Calculated properties

| Formula | Symmetry | System | Functional | Remark | Result | experiment |
|---|---|---|---|---|---|---|
| ordered Sr1.5Ca1.5AuZn0.5Hg0.5 | Amm2 | +2.4% isotropic strain within the (001) plane | PBEsol | - | lattice constant a 4.450 Å; lattice constant b 12.04 Å; lattice constant c 11.47 Å; density 5.640 g/cm³; mean distance to the nearest neighbour 3.137 Å; shortest distance from Au to its first shell of neighbours 3.044 Å | - |
| tin monosulfide | Cmce | - | rev-vdW-DF2 | - | density 4.969 g/cm³; mean distance to the nearest neighbour 2.635 Å; lattice constant a 5.797 Å; lattice constant b 5.883 Å; lattice constant c 11.82 Å; mean distance from the S site to its 4 nearest neighbours 2.797 Å | SnS (Pnma): density 5.08 g/cm³ (288 to 298 K) |
| VPtNi | Imm2 | -2% uniaxial strain along [100] | PBE | - | density of states within about 0.2 eV of the Fermi level 0.745 states/eV per atom; mean Fermi velocity 3.928 10⁵ m/s; energy relative to the unstrained cell 5.065 meV/atom; uniaxial stress, positive in tension -6.834 GPa | - |
| silver aluminum telluride | I-42d | (001)-plane biaxial strain: +2.25%, cell clamped out of plane | PBE | doubtful | mean electronic relative permittivity 8.915; long-wavelength refractive index (mean over directions) 2.986 | - |
| YScIn2N4 | R-3m | - | PBEsol | - | energy of formation -0.9 eV/atom | - |
| lithium hydrosulfide | Pmc21 | - | PBE+D3(BJ) | - | energy of formation -0.8 eV/atom | LiHS (phase not stated): formation enthalpy -60.1 kcal/mol (298 K) |
| double perovskite cesium silver indium bromide | - | at 1.5 gigapascals | PBE | without LO-TO splitting | top optical phonon 169 cm-1 | - |
| CuAu-I ordered In0.5Ga0.5As | - | - | B3LYP | doubtful: the run may have ended in a false, metastable or unconverged electronic or spin state | computed smallest direct gap 0.346 eV | In0.5Ga0.5As (alloy, F-43m): band gap 0.72 eV (polycrystal, 300 K, direct, n = 5e16 to 2.5e18 cm-3, photoconductivity) |
| AuPb2Si2 | Aea2 | - | PBE | doubtful | density of states within about 0.2 eV of the Fermi level 0.423 states/eV per atom | - |
| L10 AuPd | P4/mmm | - | PBE | - | bulk modulus 155 GPa | - |
| Rb4SnS4 | P-43m | on the lattice of Cs4SnS4 | PBEsol0 | - | computed band gap 3.4 eV | - |
| Hf3Ti2N5 | R-3m | -0.5% uniaxial strain along [11-20] | PBE | - | density of states within about 0.2 eV of the Fermi level 0.397 states/eV per atom; energy relative to the unstrained cell 0.312 meV/atom; uniaxial stress, positive in tension -1.901 GPa | - |
| CuAlO2 | R-3m | - | PBEsol | without LO-TO splitting | top optical phonon 608 cm-1 | highest zone-centre phonon 767 cm⁻¹ (delafossite, powder, Raman spectroscopy) |
| silica | Pna21 | under uniaxial strain of +1.5% in the [001] direction | HSE06@PBE | - | computed smallest direct gap 7.375 eV | unstrained SiO2 (P42/mnm): optical gap 8.75 eV (single crystal, 290 K, optical absorption threshold) |
| TaMoSe4 | P2/m | at 1.5 gigapascals | rev-vdW-DF2 | - | longest distance from Se to its first shell of neighbours 2.587 Å; change in volume -3.233 % | - |
| LiAgMgTe2 | C2/m | - | PBEsol | - | density of states within about 0.2 eV of the Fermi level 0.259 states/eV per atom | - |